Simulation summary

Compound & Symmetry & System & Theory & Remark & Calculated band gap [eV] & observed \\
\hline
AuCuIn$_{4}$ & P4/mmm & - & optB86b-vdW & - & 0.00 & - \\
NaCl-type YSb & - & (001) surface, 12.2 Å thick & HSE06 hybrid DFT & - & 0.00 & - \\
rock salt ThC & Fm$\bar{3}$m & (001) surface, 5.3 Å thick & r2SCAN+SOC & - & 0.00 & bulk ThC (Fm-3m): band gap = 0 eV (a metal, no gap) \\
MgZn$_{3}$SeTe$_{3}$ & Cm & (010) surface, 10.7 Å thick & HSE06 hybrid DFT & - & 2.72 & - \\
Bi$_{5}$Se$_{8}$ & F$\bar{4}$3m & (001) surface, 11.9 Å thick & GGA-PBEsol & - & 0.00 & - \\
TaNb6Ru7 & C2/m & (110) surface, 8.5 Å film & HSE06 hybrid DFT & - & 0.00 & - \\
Y$_{2}$PdGe & P2$_{1}$/m & (100) surface, 10.8 Å thick & r2SCAN meta-GGA & - & 0.00 & - \\
Rb2Li2Zn2Te3S & C2 & - & PBE0 & - & 3.01 & - \\
Ni$_{4}$S & P$\bar{4}$2$_{1}$c & (001) surface, 7.5 Å thick & GGA-PBEsol & - & 0.00 & - \\
MgZnO$_{2}$ & Pna2$_{1}$ & (100) surface, 8.5 Å thick & HSE06 hybrid DFT & - & 3.65 & MgZnO2 (alloy, P63mc): band gap = 4.5 eV (film) \\
LaGeI & P$\bar{3}$m1 & free-standing 2D crystal, layer number N = 1 & HSEsol+SOC & - & 0.00 & - \\
HfCu$_{2}$In & Fm$\bar{3}$m & (110) surface, 8.9 Å thick & r2SCAN meta-GGA & - & 0.00 & - \\
Ni3In & Pm-3m & (311) surface, 4.4 Å film & r2SCAN meta-GGA & - & 0.00 & bulk Ni3In (P63/mmc): band gap = 0 eV (a metal, no gap) \\
SnGe$_{2}$N$_{4}$ & Fd$\bar{3}$m & - & GLLB-SC & - & 2.65 & - \\
CaCo$_{2}$BP & I4mm & (100) surface, 3.6 Å thick & HSE12s & - & 0.00 & - \\
Ba$_{2}$SeH$_{2}$ & P$\bar{3}$m1 & (10$\bar{1}$1) surface, 10.4 Å thick & SCAN+rVV10 & - & 2.53 & - \\
TaZn$_{3}$ & P6$_{3}$/mmc & (0001) surface, 20.0 Å thick & DFT-LDA & - & 0.00 & - \\
TiMo6 & Fmmm & - & HSE06 hybrid DFT & - & 0.00 & - \\
Fr$_{2}$Ni$_{3}$S$_{4}$ & Fmmm & (110) surface, 7.6 Å thick & HSE06 hybrid DFT & - & 0.43 & - \\
Cu$_{2}$HgSiSeTe$_{3}$ & Cm & (010) surface, 8.5 Å thick & r2SCAN+SOC & doubtful: the cells may differ in a second way, such as a distortion that only some of them made, so their differences needn't come from the stated change & 1.13 & - \\
CaRuCoSi$_{2}$ & I$\bar{4}$m2 & (100) surface, 6.0 Å thick & HSEsol & - & 0.00 & - \\
wurtzite-stannite Cu$_{2}$CdGeSe$_{4}$ & - & - & SOGGA & - & 0.00 & band gap = 1.2 eV (orthorhombic) \\
L12-ordered CoPt$_{3}$ & - & (111) surface, 6.6 Å thick & PBEsol+DMFT & - & 0.00 & - \\
MnNi3Se6 & R-3 & - & PBEsol+DMFT & - & 0.00 & - \\